Computed values

Crystal; Symmetry; System; Method; Remark; Result; experiment
AuFe; R-3m; -; GGA-PBEsol; -; "D(E) averaged from about 0.2 eV below to about 0.2 eV above E_F 0.901 states/eV per atom; average Fermi velocity 3.794 10⁵ m/s; spin polarization near the Fermi level -68.08 %; maximum atom-resolved spin moment 2.799 Bohr magnetons"; AuFe (P4/mmm): ordered moment 2.5 μB (film, for Fe)
Ru₇Co; #229; -; LDA (VWN); doubtful; D(E) averaged from about 0.2 eV below to about 0.2 eV above E_F 2.242 states/eV per atom; -
TaWS₃Se; -; 2D sheet, +1% uniaxial strain in its plane, at right angles to a shortest lattice vector; GGA-PBEsol; -; "D(E) averaged from about 0.2 eV below to about 0.2 eV above E_F 0.482 states/eV per atom; E_strain 1.011 meV/atom; σ_2D (uniaxial, tensile positive) 1.158 N/m"; -
Hf4ZrCN4; R3m; +1.2% uniaxial strain along [1-100]; GGA-PBE; -; "D(E) averaged from about 0.2 eV below to about 0.2 eV above E_F 0.309 states/eV per atom; E_strain 1.817 meV/atom; tension-positive uniaxial stress 4.175 GPa"; -
LiSi2; P-3m1; -; GGA-PBEsol; -; "D(E) averaged from about 0.2 eV below to about 0.2 eV above E_F 0.387 states/eV per atom; average Fermi velocity 5.617 10⁵ m/s"; -
NbPtSe₂Te₂; #10; on the lattice of VPtSe2Te2; r²SCAN+rVV10; -; D(E) averaged from about 0.2 eV below to about 0.2 eV above E_F 0.573 states/eV per atom; -
HfNb₂CN₂; #156; +6.75% shear strain between [1-100] and [0001]; optB88-vdW; -; D(E) averaged from about 0.2 eV below to about 0.2 eV above E_F 0.409 states/eV per atom; -
Be₂TaVP₂; #187; -; DFT-LDA; -; "D(E) averaged from about 0.2 eV below to about 0.2 eV above E_F 0.806 states/eV per atom; spin polarization near the Fermi level 8.84 %; maximum atom-resolved spin moment 0.159 Bohr magnetons"; -